First-principles data

r2SCAN+rVV10 predicts that O4 Sn3 Zn1 (space group P4mm, no. 99) has a volume of 17 Å3/atom.

SevenNet-0 (machine-learned potential) gives Al1 Ga2 In1 O6 (space group R3, no. 146) (+1% uniaxial strain parallel to [0001]) an elastic strain energy of 0.730 meV/atom and a uniaxial stress (tension positive) of 2.252 GPa.

r2SCAN+D3(BJ) predicts that WMo3STe7 (space group Pm) (+2.25% shear strain between [010] and [001]) has a mean density of states in a window of roughly ±0.4 eV centred on EF of 0.282 states/eV per atom, an elastic strain energy of 0.912 meV/atom and a shear component of the stress tensor of 0.518 GPa.

PBE predicts that pyrochlore Y2Ge2O7 (space group Fd-3m) (+2.4% uniaxial strain along [111], other dimensions held) has an average electron effective mass of 0.30 m₀.

PBEsol predicts that Co6Pd (space group P-3m1) has a heat of formation of 0.1 eV atom⁻¹.

r2SCAN gives WP2 (space group C2/m) a cell parameter a of 8.482 Å, a unit cell dimension b of 3.192 Å, a unit cell dimension c of 7.475 Å, a D_calc of 9.249 g/cc, a mean NN distance of 2.384 Å and a lattice angle β of the conventional cell of 119.3 °. When it is measured, a = 8.49, b = 3.162, c = 7.456 Å (alpha, monoclinic OsGe2-type, single crystal, single-crystal X-ray diffraction, on the paper's own axes) and the density is 9.3 g/cm³ (α).

PBE0@PBE predicts that Al2 Ga1 In1 Se6 (space group Pm, no. 6) (+3% shear, axes [001] and [010]) has a theoretical bandgap energy of 2.5 eV.

PET-OMAD-S (machine-learned potential) gives Be2 Ge2 Na1 (space group P4/nmm, no. 129) a bulk modulus B0 of 68 GPa.

PET-OMAD-S (machine-learned potential) gives AgCuO2 (space group C2/m) (-1% biaxial strain in the (001) plane) an elastic strain energy of 1.047 meV/atom and an average in-plane stress (tensile positive) of -1.347 GPa.

PBE gives HgSiNP (space group P3m1) an elastic stiffness constant C44 of 31.66 GPa, a Hill-averaged Poisson ratio of 0.290, a speed of sound (longitudinal, polycrystalline) of 4.745 km/s, a transverse sound velocity vt of the polycrystalline aggregate of 2.582 km/s and an elastic Debye temperature θD of 328.7 K.

PBE+D3(BJ) gives InGaSe3 (space group R-3) a volume of 24 Å3/atom.

LDA gives Cr3 Mo1 N2 (space group Imm2, no. 44) a volume of 10 Å3/atom.